Simulation summary

In the lab, unstrained TiSi2 (Fddd) shows a volume of 14.14 Å³/atom (diffraction). HSE predicts that C49 TiSi2 (Cmcm) (+2% biaxial strain in the (100) plane) has a volume of 14.4 Å³/atom.